We ran r²SCAN on half-Heusler TiCoAs and found that its formation enthalpy is -0.89 eV/atom.
We ran GGA-PBEsol on Nowotny–Juza LiZnN and found that its mean atomic volume is 9.6 Å³ per atom. Experiment gives it a volume of 9.67 Å³/atom (diffraction).
We ran PET-OMat-S (machine-learned potential) on trigonal Pb4Zn2SeTe5 [P3m1, #156] and found that its mean atomic volume is 32.0 Å³ per atom.
We ran GGA-PBEsol on tetragonal TaNi [P4/nmm, #129] (+1.5% (001) biaxial strain, out-of-plane dimension fixed) and found that its near-Fermi-level density of states (DOS, window half-width ≈ 0.2 eV) is 0.566 states/eV per atom, its average band velocity magnitude at E_F is 4.326 10⁵ m/s, its strain energy is 9.632 meV/atom and its mean in-plane stress (negative in compression) is 7.023 GPa.